DFT results

LDA gives monoclinic hafnium niobium selenide (Hf3NbSe8) in No. 12 a ⟨dNN⟩ (Nb site, 6-fold coordination) of 2.558 Å.
r²SCAN gives rhombohedral Sn2Te3Se in No. 166 a mass per unit volume of 5.979 g cm⁻³, an average nearest-neighbor distance of 2.874 Å, a length of lattice vector a of 8.077 Å, a unit cell dimension c of 20.62 Å and a ⟨dNN⟩ (Te site, 3-fold coordination) of 2.955 Å.
PET-OMat-S (machine-learned potential) predicts that tetragonal Hg5S2Se3 in No. 119 has a lowest zone-center optical phonon frequency (negative if imaginary) of 21.10 cm^-1.
EAM (force field) predicts that orthorhombic Ta-W compound TaW in No. 65 ((100) in-plane biaxial strain of -2.4%) has a mean atomic volume of 16.4 Å^3/atom.
r²SCAN+rVV10 predicts that Ti2Pd in I4/mmm (on the lattice of Hf2Pd) has a theoretical Eg of 0.00 eV.
PBE+D3 gives orthorhombic TeGeO4 in No. 65 (remark: doubtful: it includes the strain energy of another functional's geometry) a heat of formation of -1.00 eV/atom.
PBE predicts that Co2PtPdSi2 in P-4m2 (+3% uniaxial strain along [001]) has a length of lattice vector a of 3.875 Å, a unit cell dimension c of 5.623 Å, a mass per unit volume of 9.354 g cm⁻³, an average nearest-neighbor distance of 2.363 Å, a shortest Pd nearest-neighbour distance of 2.504 Å and a maximum first-shell bond length around palladium of 2.812 Å.
MACE-MPA-0 (machine-learned potential) predicts that monoclinic tantalum niobium vanadium oxide (Ta2NbVO10) in No. 6 (at 4.5 GPa) has a mean atomic volume of 13.6 Å^3/atom.
As measured, HfGe (Pnma) has a band gap of 0 eV (metallic, no gap). GW (G0W0 from PBE) predicts that cubic hafnium germanide (HfGe) in No. 216 has a theoretical Eg of 0.43 eV.
LDA predicts that rhombohedral bismuth aluminum sulfide (BiAlS3) in No. 161 has a theoretical Eg of 1.19 eV.
PBEsol gives W2MoN3 in R32 (R32 order with 42% unlike pairs) a mean atomic volume of 10.0 Å^3/atom.
When CuGaO2 (R-3m) is measured, the density is 6.034 g/cm³ (X-ray). PBEsol gives 2H-copper gallium oxide in No. 194 a length of lattice vector a of 2.974 Å, a unit cell dimension c of 11.43 Å, a mass per unit volume of 6.271 g cm⁻³ and an average nearest-neighbor distance of 1.882 Å.
PBE+D3(BJ) predicts that rhombohedral bismuth selenide (Bi3Se4) in No. 166 (uniaxial [1-100] strain of -0.8%) has a theoretical Eg of 0.00 eV.
revPBE predicts that tetragonal yttrium scandium indium nitride (YSc2InN4) in No. 99 has a heat of formation of -1.11 eV/atom.
PBEsol gives FeMoSi2 in P21 (+1% biaxial strain in the (001) plane) a net spin moment of 0.09 μ_B/atom.
PBE predicts that Nb3Mn8Al in P3m1 (-3% biaxial strain in the (0001) plane) has a mean atomic volume of 12.5 Å^3/atom.
PBE+D3(BJ) predicts that trigonal tantalum tin selenide (TaSnSe4) in No. 164 ((0001) in-plane biaxial strain of +1.5%) has a D(E) averaged from about 0.2 eV below to about 0.2 eV above EF of 0.368 states/eV per atom, an elastic strain energy of 4.829 meV atom⁻¹ and a mean biaxial stress (tension positive) of 2.124 GPa.
PBEsol predicts that TiNbRu2 in P4/mmm has a D(E) averaged from about 0.2 eV below to about 0.2 eV above EF of 0.760 states/eV per atom and a ⟨vF⟩ of 3.512 10⁵ m/s.
PBEsol predicts that Pb3Zr2SnO9 in Cm has a heat of formation of -2.22 eV/atom.
PBEsol gives trigonal SnSi2Ge3 in No. 156 ((0001) in-plane biaxial strain of +3%) a D(E) averaged from about 0.2 eV below to about 0.2 eV above EF of 0.046 states/eV per atom, an elastic strain energy of 19.01 meV atom⁻¹ and a mean biaxial stress (tension positive) of 4.119 GPa.
r²SCAN gives orthorhombic Pt-Au-Cu-Sn compound Pt4AuCuSn2 in No. 38 a D(E) averaged from about 0.2 eV below to about 0.2 eV above EF of 0.330 states/eV per atom.
When InSb (F-43m) is measured, the volume is 34.12 Å³/atom (diffraction). MACE-MPA-0+D3(BJ) (machine-learned potential) predicts that zinc-blende indium(III) antimonide has a mean atomic volume of 34.8 Å^3/atom.
HSE06@PBE gives monoclinic AlB3N2P2 in No. 8 a theoretical Eg^dir of 1.663 eV.
PBE0@PBE gives trigonal GaSbO4 (gallium antimonate) in No. 152 (lattice fixed to that of GaAsO4) a theoretical Eg^dir of 4.401 eV.